Simulation summary

Formula, Space group, System, Theory, Remark, Result, experiment
ordered Al0.25In0.75P, "P-43m, No. 215", -1% [110] uniaxial strain, optB88-vdW, -, directionally averaged hole effective mass (harmonic mean) 0.239 mₑ, -
Fe2MnNi9, "Cmmm, No. 65", -, MACE-MPA-0 (machine-learned potential), -, volume per atom 11 Å³/atom, -
BN, "Fmm2, No. 42", +3% (010) biaxial strain, rev-vdW-DF2, -, min. optical phonon freq. at Γ (imag. as negative) 750.7 cm⁻¹, -
KLuS2, "R-3m, No. 166", -, PBE, -, static relative permittivity 12, -
WSeTe, "P-6m2, No. 187", +1.5% biaxial (0001) strain at constant perpendicular cell length, rev-vdW-DF2, -, directionally averaged hole effective mass (harmonic mean) 0.620 mₑ; strain energy 6.122 meV per atom; average in-plane stress (tensile positive) 2.702 GPa, -
Ta3VO10, "Pm, No. 6", -0.75% (100) biaxial strain, PET-MAD-S 1.6 (machine-learned potential), -, volume per atom 13 Å³/atom, -
ZrSi2O6, "C222, No. 21", "-3% strain along [010], no Poisson relaxation", LDA, -, theoretical band gap 5.0 eV, -
SnSe, -, "two-dimensional (2D) nanosheet, -1% equibiaxial in-plane strain", HSE03, "doubtful: the k-points may have missed a band edge, or a crossing of bands", theoretical min. direct gap 1.020 eV, -
NaLaZr2O6, "Pmm2, No. 25", -, PBEsol, -, theoretical min. direct gap 3.619 eV, -
KO4Cl, F-43m, -, PBEsol, -, theoretical band gap 5.3 eV, KO4Cl (Pnma): band gap = 6.0 eV (approximate value)
TiPtSi, "F-43m, No. 216", in the TiNiSi lattice, WC, -, theoretical band gap 0.9 eV, -
HfVAsP, "Imm2, No. 44", in the TaVAsP lattice, optB88-vdW, -, net spin moment 0.1 Bohr magnetons per atom, -
TbNi2B2C, I4/mmm, -, PET-OMat-S (machine-learned potential), -, volume per atom 11 Å³/atom, volume = 10.96 Å³/atom (diffraction)
PbGe5C2, P3m1, -, rev-vdW-DF2, -, ΔE_f 0.6 eV atom⁻¹, -
WTi3O8, "Cm, No. 8", -2.4% (001) biaxial strain, LDA, doubtful: the cell's symmetry or starting geometry may have kept it from a lower structure, volume per atom 11 Å³/atom, -
ScLa2InO6, "R3, No. 146", -, PBE, -, electron effective mass 0.65 mₑ, -